Within PET-OMAD-S (machine-learned potential), hexagonal WN (space group P-6m2, #187) ((0001) biaxial strain, ε = -1.5%) is found to have a volume per atom of 9.9 Å^3/atom. Experiment gives unstrained WN (P-6m2) a volume of 10.23 Å³/atom (diffraction).
3C-SiC (space group F-43m, #216) (+2.4% axial strain in the [001] direction) was studied in WC, where its hole conductivity effective mass (directional harmonic mean) equals 0.497 mₑ, its E_strain equals 5.711 meV per atom and its uniaxial stress (tension positive) equals 7.955 GPa. In experiments on unstrained SiC (3C, F-43m), the hole mass is 0.45 m_e.
Within hybrid DFT (HSE06), a sheet of BiInSe2Te is found to have a calculated band gap of 0.23 eV.
A 2D sheet of NbSnSe2Te2 (biaxially strained in plane by +2.4%) was studied in MS2, where its calculated band gap equals 0.00 eV.
Cd6TeS3Se2 (space group Cm, #8) was studied in r2SCAN+D4 (remark: doubtful), where its hole conductivity effective mass (directional harmonic mean) equals 0.381 mₑ.
CuFeSeTe (space group Pmm2, #25) ((001) biaxial strain, ε = -1.6%) was studied in rev-vdW-DF2, where its unit-cell edge length a equals 3.821 angstrom, its unit cell dimension b equals 3.822 angstrom, its lattice parameter c equals 5.792 angstrom, its mass density equals 6.399 g/cm^3, its mean nearest-neighbor separation equals 2.456 angstrom and its minimum first-shell coordination distance d_min of Se equals 2.412 angstrom.
ScAlN2 (space group C2) was studied in DFT-PBE, where its mass density equals 4.123 g/cm^3, its mean nearest-neighbor separation equals 2.082 angstrom, its unit-cell edge length a equals 5.314 angstrom, its unit cell dimension b equals 9.119 angstrom, its lattice parameter c equals 5.311 angstrom and its β angle of the conventional unit cell equals 110.2 degrees.
Within AM05, CaCdSn (space group P-62m, #189) is found to have a DOS within ~0.2 eV of EF of 0.135 states/eV per atom.
WSTe (space group R3m, #160) ((0001) biaxial strain, ε = -0.5%) was studied in PBE+D3(BJ), where its total (electronic + ionic) dielectric constant equals 15.9.
Within SevenNet-0 (machine-learned potential), LuTaO4 (space group P2/c, #13) is found to have an energy difference ΔE with respect to the Pc phase of -32.11 meV per atom.
Pt3S2Se4 (space group C2/m, #12) (ordered, space group C2/m, 44% unlike pairs) was studied in PBE+D3(BJ), where its volume per atom equals 19.1 Å^3/atom.
Na2SiO3 (space group Cmc21, #36) ((010) biaxial strain, ε = -1.2%) was studied in PBEsol+D3 (remark: doubtful), where its hole conductivity effective mass (directional harmonic mean) equals 3.193 mₑ.
orthorhombic tridymite (SiO2) (space group C2221) was studied in PW91, where its volume per atom equals 15.6 Å^3/atom. In experiments on SiO2 (C2221), the volume is 15.08 Å³/atom (diffraction).
HfTiSi4 (space group Amm2) (-1.5% uniaxial strain along [100]) was studied in DFT-PBEsol, where its DOS within ~0.2 eV of EF equals 0.236 states/eV per atom, its E_strain equals 2.844 meV per atom and its uniaxial stress (tension positive) equals -3.743 GPa.
InGa2B2P5 (space group I-4m2, #119) was studied in PET-OMAD-S (machine-learned potential), where its volume per atom equals 17.2 Å^3/atom.
GeBi4Te7 (space group P-3m1, #164) ((0001) biaxial strain, ε = +2%) was studied in rev-vdW-DF2, where its unit-cell edge length a equals 4.477 angstrom, its lattice parameter c equals 23.46 angstrom, its mass density equals 7.346 g/cm^3, its mean nearest-neighbor separation equals 3.103 angstrom, its minimum first-shell coordination distance d_min of Bi equals 3.100 angstrom and its longest Bi–neighbour distance in the first coordination sphere equals 3.292 angstrom. As measured, unstrained GeBi4Te7 (GeSb4Te7 type, trigonal, P-3m1) has a = 4.36 Å. As measured, unstrained GeBi4Te7 (trigonal, P-3m1) has a density of 7.638 g/cm³ (calculated from lattice parameters).
TiTaGe2Si2 (space group F222) was studied in PET-OMat-S (machine-learned potential), where its ΔHf equals -0.40 eV atom⁻¹.
Within PET-OMat-S (machine-learned potential), a 2D sheet of TaSnTe4 is found to have a ΔHf of -0.23 eV atom⁻¹.
FeYAsS (space group P4/nmm, #129) (alternating spin-up and spin-down (100) planes) was studied in PW91, where its magnetization M equals 0.00 μB per atom.
Hf2ZrSiO8 (space group Cm, #8) (10 GPa) was studied in GLLB-SC, where its hole conductivity effective mass (directional harmonic mean) equals 2.829 mₑ.
Within DFT (LDA), Na2SnBr3I3 (space group Fmm2, #42) (remark: doubtful: it relaxed to a cell whose proportions differ from the given one's by over 8%) is found to have a volume per atom of 36.7 Å^3/atom.
ScNbN2I2 (space group P-6m2, #187) was studied in DFT-PBEsol, where its unit-cell edge length a equals 3.535 angstrom, its lattice parameter c equals 10.69 angstrom, its mass density equals 6.023 g/cm^3 and its mean nearest-neighbor separation equals 2.268 angstrom.
Hg2PI (space group R3m, #160) was studied in SevenNet-l3i5 (machine-learned potential) (remark: doubtful: it relaxed to a cell whose proportions differ from the given one's by over 8%), where its ΔHf equals -0.11 eV atom⁻¹.
Mn2FeCo9 (space group P4/mmm, #123) was studied in SevenNet-0 (machine-learned potential), where its lowest zone-center optical phonon frequency (negative if imaginary) equals 50.79 cm^-1.